Simulation summary

Crystal & Theory & Remark & ω$_{max}$(Γ) [cm^-1] & measured \\
\hline
B2 rubidium bromide & r2SCAN+rVV10 & without LO-TO splitting & 86 & RbBr (Fm-3m): highest zone-centre phonon 88 cm⁻¹ (film, far-infrared transmission) \\